Computed values

1. Cu4O3 (I41/amd): PBEsol N(E) within ~0.4 eV of E_F 0.443 states/eV per atom, spin polarization near E_F 3.53 %, largest atomic spin magnetic moment 0.261 μ_B; vs measured: ordered moment 0.46 μB (for Cu, on Cu²⁺, the only magnetic site, by neutron diffraction, on a natural single crystal)
2. rhombohedral Lu6MoO12 (R-3): rMS-RPBEl (remark: doubtful) m_e* 2.67 m0
3. Nb-W compound Nb2W3 (R-3m): HSE06 calculated energy gap 0.00 eV
4. magnesium molybdenum nitride Mg3MoN4 (Pmn21): HSE06 calculated smallest direct gap 4.414 eV
5. MgLa2Cu3Al4 (P-4m2), -3.6% biaxial strain in the (100) plane: HSE06 calculated energy gap 0.00 eV
6. ordered VPtSe2.5Te1.5 (P3m1): PBEsol+DMFT largest long-lived d-shell local moment in the paramagnetic state 1.748 μ_B, largest instantaneous d-shell magnetic moment 2.303 μ_B, m*/m_band 2.654
7. copper tin telluride Cu2SnTe3 (Cmc21), +1% biaxial strain in the (001) plane: PBEsol volume per atom 28.4 Å³/atom
8. calcium manganese chloride CaMnCl5 (C2/c): MACE-MPA-0 (machine-learned potential) (remark: without LO-TO splitting) highest Γ-point phonon frequency 319 cm^-1
9. Ag2C2N2TeSe (P3m1): LAK (remark: doubtful: it includes the strain energy of another functional's geometry) E_f 0.26 eV per atom
10. Sn6Si3C (R3m): GFN1-xTB (tight binding) volume per atom 25.5 Å³/atom
11. cadmium indium bismuth telluride CdInBiTe (R3m): SevenNet-0+D3(BJ) (machine-learned potential) compression modulus 39 GPa
12. calcium nickel nitride Ca2NiN2 (C2/m): optB88-vdW N(E) within ~0.2 eV of E_F 0.382 states/eV per atom